Computed values

Q: What does DFT-LDA give for Sb4SeTe5 (P-1)?
A: The computed E_gap (HOMO-LUMO) is 0.020 eV.

Task: estimate the LDA (VWN) result for hexagonal close-packed lead (0001) (11.7 Å film) (remark: doubtful: it includes the strain energy of another functional's geometry).
Answer: γ_surf 0.38 J/m²
Experimentally, Pb (Fm-3m) has a mean surface energy of 0.56 J/m² (generally measured just below melting point).

Q: What does DFT (PBE) give for bcc iron (001) (5.7 Å film)?
A: The work function is 3.94 eV.
In the lab, it shows a work function of 4.67 eV ((001) face).

Q: What does PET-MAD-S 1.6 (machine-learned potential) give for TiPtSi (110) (F-43m) (8.3 Å film)?
A: The γ_surf is 2.23 J/m².

Task: estimate the HSE06@PBE result for Cd3Se2S (Cmc21).
Answer: computed smallest valence-to-conduction band gap at the same k-point 1.603 eV

Task: estimate the DFT (PBE) result for a neutral Li-on-Sn antisite defect (LiSn) (site 1 of 2) in LiSbSn2O6 (R3) (30-atom cell) (remark: doubtful).
Answer: net spin magnetisation per cell 0.125 μ_B and largest local magnetic moment (spin contribution) 0.031 μ_B

Task: estimate the r2SCAN meta-GGA result for Al substituting for Zn (site 2 of 2) in Zn2HfSnO6 (R3) (1 in 8).
Answer: unit cell dimension a 5.269 Å, length of lattice vector c 14.19 Å, average of the 3 shortest interatomic distances from the doping site 1.884 Å and relative change in mean atomic volume -0.197 %

Q: What does DFT (PBEsol) give for ordered Sn0.25Si0.75 (Fmm2)?
A: The unit cell dimension a is 4.015 Å, the length of lattice vector b is 9.613 Å, the length of lattice vector c is 10.17 Å, the calculated density is 3.436 g/cm3, the ⟨dNN⟩ is 2.413 Å and the d_min (non-H atoms only) is 2.368 Å.

Q: What does r2SCAN meta-GGA give for a neutral Ru-site vacancy (VRu) (next to 1 Ge, 6 Ru and 6 Si) in ordered RuGe0.25Si0.75 (R3) (32-atom cell, from the pure elements)?
A: The formation energy E_f is 1.64 eV.

Q: What does r2SCAN meta-GGA give for the (100) surface of In3P2As (Imm2) (8.4 Å film)?
A: The ionization potential is 5.35 eV.

Task: estimate the DFT (PBE) result for ordered Hf0.5Zr0.5O2 (010) (Pmmn) (5.3 Å film).
Answer: computed energy gap 2.48 eV

Q: What does r2SCAN meta-GGA give for ZnSnAsSb (11-20) (R3m) (6.4 Å film) (remark: doubtful)?
A: The electronic density of states near the Fermi level (within about 0.2 eV) is 0.180 states/eV per atom.